Computed values

Task: estimate the DFT (r2SCAN) result for zincblende mercuric selenide.
Answer: bulk modulus B 50 GPa
In experiments on it, the bulk modulus is 50 GPa.

Task: estimate the rigid-ion Morse (force field) result for GeZr₂O₆ (C222, no. 21).
Answer: bulk modulus B 86 GPa

Q: What does SevenNet-0 (machine-learned potential) give for ordered InP₀.₄Sb₀.₆ (I-4m2, no. 119)?
A: The bulk modulus B is 40 GPa.

Q: What does DFT-PBEsol give for B1 aluminum nitride?
A: The bulk modulus B is 263 GPa.
Experimentally, it has a bulk modulus of 221 GPa (rock-salt, high-pressure phase, zero-pressure value, energy-dispersive XRD).

Q: What does PET-OMat-S (machine-learned potential) give for InGaAlP₃ (Imm2, no. 44) (on the lattice of InGaAlAs3)?
A: The bulk modulus B is 39 GPa.

Task: estimate the DFT (LDA) result for Ga2AlP2Sb (P3m1).
Answer: bulk modulus B 74 GPa

Task: estimate the PET-OMat-S (machine-learned potential) result for Ca2TiRuO6 (P4/mmm).
Answer: bulk modulus B 174 GPa

Task: estimate the DFT (r2SCAN) result for fcc La (Fm-3m).
Answer: bulk modulus B 22 GPa
Experimentally, it has a bulk modulus of 24.8 GPa (fcc).

Task: estimate the PET-OMat-S (machine-learned potential) result for TaTi2RuO8 (Pmmm).
Answer: bulk modulus B 215 GPa

Q: What does DFT-PBEsol give for Pt3HgO6 (Cmmm)?
A: The bulk modulus B is 217 GPa.

Task: estimate the PET-MAD-S 1.6 (machine-learned potential) result for ordered Cd₀.₂Mg₀.₈S₀.₆Se₀.₄ (R3m, no. 160).
Answer: bulk modulus B 54 GPa

Q: What does DFT-PBEsol give for AgCo (P-6m2, no. 187)?
A: The bulk modulus B is 157 GPa.

Task: estimate the PET-OMat-S+D3(BJ) (machine-learned potential) result for BeHgZn2Te4 (I-42m).
Answer: bulk modulus B 49 GPa

Q: What does PET-MAD-S 1.6+D3(BJ) (machine-learned potential) give for ordered In₀.₅Ga₀.₅Se₀.₇₅Te₀.₂₅ (P3m1, no. 156)?
A: The bulk modulus B is 29 GPa.

Q: What does PET-OMat-S (machine-learned potential) give for gold (Fm-3m, no. 225)?
A: The bulk modulus B is 131 GPa.
In experiments on it, the bulk modulus is 180 GPa (fcc).

Q: What does PET-OMAD-S (machine-learned potential) give for Nb₄VC₅ (R-3m, no. 166)?
A: The bulk modulus B is 274 GPa.

Q: What does DFT-PBE give for Ti (Fm-3m)?
A: The bulk modulus B is 107 GPa.
As measured, Ti (P63/mmc) has a bulk modulus of 105.1 GPa (isothermal).

Task: estimate the SevenNet-l3i5+D3(BJ) (machine-learned potential) result for RbH8InN4 (P4/n).
Answer: bulk modulus B 16 GPa

Q: What does GFN1-xTB (tight binding) give for Bi5PSe3Te3 (P3m1)?
A: The bulk modulus B is 71 GPa.

Task: estimate the DFT-PBEsol result for TiMoN₂ (P-6m2, no. 187).
Answer: bulk modulus B 274 GPa

Task: estimate the PET-OMat-S (machine-learned potential) result for IrRhAl₂ (P4/mmm, no. 123).
Answer: bulk modulus B 208 GPa

Q: What does MACE-MPA-0 (machine-learned potential) give for Cu₃Zn₅O₈ (Amm2, no. 38)?
A: The bulk modulus B is 123 GPa.

Q: What does DFT (r2SCAN) give for B2 NiGa (Pm-3m)?
A: The bulk modulus B is 175 GPa.

Q: What does PET-MAD-S 1.6 (machine-learned potential) give for LaYSb₂ (P4/mmm, no. 123)?
A: The bulk modulus B is 56 GPa.

Task: estimate the PBE+D3 result for zinc germanium nitride (R3m, no. 160).
Answer: bulk modulus B 145 GPa

Q: What does DFT-PBE give for ordered Hf₀.₅Ti₀.₅N (P4/mmm, no. 123)?
A: The bulk modulus B is 269 GPa.

Task: estimate the PET-OMat-S (machine-learned potential) result for Pb7S4Se3 (R3m).
Answer: bulk modulus B 47 GPa

Q: What does DFT-PBEsol give for ordered Cd₀.₇₅Zn₀.₂₅Se₀.₇₅Te₀.₂₅ (P3m1, no. 156)?
A: The bulk modulus B is 52 GPa.

Q: What does MACE-MPA-0 (machine-learned potential) give for cubic perovskite sodium antimonate?
A: The bulk modulus B is 149 GPa.

Q: What does AM05 give for hcp cobalt?
A: The bulk modulus B is 245 GPa.
When it is measured, the bulk modulus is 191.4 GPa (isothermal).

Q: What does PET-OMat-S (machine-learned potential) give for magnesium telluride (F-43m, no. 216)?
A: The bulk modulus B is 30 GPa.

Q: What does EAM (force field) give for FePd3PtNi3 (P-4m2)?
A: The bulk modulus B is 171 GPa.